compound	symmetry	case	method	remark	result	experimental value
LaAu3Al2	P6/mmm	-	GGA-PBEsol	-	formation energy -0.62 eV per atom	-
scandium tantalate	P21, monoclinic	shear strain of +1.5% between the [100] and [010] directions	r²SCAN	-	mean distance to the nearest neighbour 2.016 Å; shortest distance from O to its first shell of neighbours 1.942 Å; longest distance from O to its first shell of neighbours 2.301 Å	-
Cs2LiInCl6	Fm-3m	-	TPSS	-	computed band gap 3.04 eV	-
half-Heusler TiCoAs	-	-	PET-OMat-S (machine-learned potential)	-	volume 14.7 Å³ per atom	-
Ba2SrTi3O9	Cm, monoclinic	shear strain of +1.5% between the [001] and [100] directions	GGA-PBEsol	-	electron effective mass 0.72 electron masses	-
InAsF6	R-3	-	GGA-PBEsol	-	electron effective mass 0.89 electron masses	-
ordered GaSb0.5As0.5	P1, triclinic	ordering with Cm symmetry, 58% of pairs unlike	r²SCAN	-	volume 25.7 Å³ per atom	-
Sc2TiO	P63/mmc	-	GGA-PBEsol	-	volume 15.5 Å³ per atom	-
InGa7Se5S3	P3m1, trigonal	-	HSE06+D3	-	computed band gap 1.96 eV	-
Ta2Nb2CN3	Cm, monoclinic	under uniaxial strain of -3% in the [100] direction	LDA	-	computed band gap 0.00 eV	-
YTaN2O	Fmmm, orthorhombic	-	DD-RSH-CAM	-	computed band gap 1.73 eV	YTaN2O (alloy, Pnma): band gap 2.1 eV (diffuse reflectance)
Ba2CaAu	Pmmn, orthorhombic	biaxially strained by -2.4% in the (100) plane	r²SCAN	-	density of states within about 0.2 eV of the Fermi level 1.102 states/eV per atom; energy relative to the unstrained cell 4.154 meV/atom; mean in-plane stress, positive in tension -0.622 GPa	-
CdZn4Se3Te2	Cm, monoclinic	-	r²SCAN	doubtful	hole mass (harmonic mean over directions) 0.282 m_e	-
oxygen	R-3m, rhombohedral	at 1.5 GPa	r2SCAN+D3(BJ)	-	volume 14.5 Å³ per atom	-
Nb4AlGa	Cmmm	-	GGA-PBEsol	-	volume 16.9 Å³ per atom	-
SrCaIrGaO6	Cm	+1% uniaxial strain along [001]	r²SCAN	-	volume 11.8 Å³ per atom	-
Zr2SnTiTe8	C2/m, monoclinic	(001)-plane biaxial strain: +3%, cell clamped out of plane	rev-vdW-DF2	-	density of states within about 0.4 eV of the Fermi level 0.493 states/eV per atom; mean in-plane stress, positive in tension 2.112 GPa	-
Mn2IrRh2PtAl2	I-4, tetragonal	-	r²SCAN	-	magnetic moment 1.15 μB per atom	-
In2Ga2Al3Sb7	R3m, rhombohedral	-	PET-MAD-S 1.6 (machine-learned potential)	-	volume 30.9 Å³ per atom	-
CoNi5Ir	I4mm, tetragonal	-	OFR2	-	density of states within about 0.2 eV of the Fermi level 1.430 states/eV per atom; spin polarisation near the Fermi level -54.01 %; largest spin moment on one atom 1.816 μB	-
BaInSiF	P4/nmm, tetragonal	-	SCAN+rVV10	-	density of states within about 0.2 eV of the Fermi level 0.104 states/eV per atom	-
CuHg2GaTe4	I-42m, tetragonal	-	HSE	-	computed band gap 0.53 eV	-
V5Se2S2	C2/m, monoclinic	biaxially strained by +3.6% in the (001) plane	TASK	-	density of states within about 0.2 eV of the Fermi level 0.664 states/eV per atom	-
WAu3	Pmmn, orthorhombic	-	HSE	-	computed band gap 0.00 eV	-
BaTiP2	R-3m, rhombohedral	-	PET-OMat-S (machine-learned potential)	without LO-TO splitting	highest zone-center phonon 294 cm⁻¹	-
Pd3Ag2Sb	Cmmm, orthorhombic	-	GGA-PBEsol	doubtful: it relaxed to a cell whose proportions differ from the given one's by over 8%	elastic Debye temperature 246.9 K	-
ZnSnO2	Imma, orthorhombic	-	HSE06+D3(BJ)	-	computed band gap 2.10 eV	-
TlBiSTe	R3m, rhombohedral	-	HSE	-	formation energy -0.36 eV per atom	-
La2MnZnAs2S2	P-4m2, tetragonal	-	MVS	-	magnetic moment 0.00 μB per atom	-
CsHgInCl6	P312, trigonal	-	GGA-PBEsol	doubtful	hole mass (harmonic mean over directions) 4.291 m_e	-
KRb5Cu2Br4	C2/m, monoclinic	-	r²SCAN	-	shear modulus (Hill average) 6.20 GPa; Young's modulus (Hill average) 15.82 GPa; Poisson's ratio (Hill average) 0.276; longitudinal speed of sound in a polycrystal 2.561 km/s; transverse speed of sound in a polycrystal 1.424 km/s	-
In3Al2GaN5As	Cm, monoclinic	under uniaxial strain of -0.5% in the [010] direction	r²SCAN	-	density of states within about 0.4 eV of the Fermi level 0.076 states/eV per atom; energy relative to the unstrained cell 0.223 meV/atom; uniaxial stress, positive in tension -0.874 GPa	-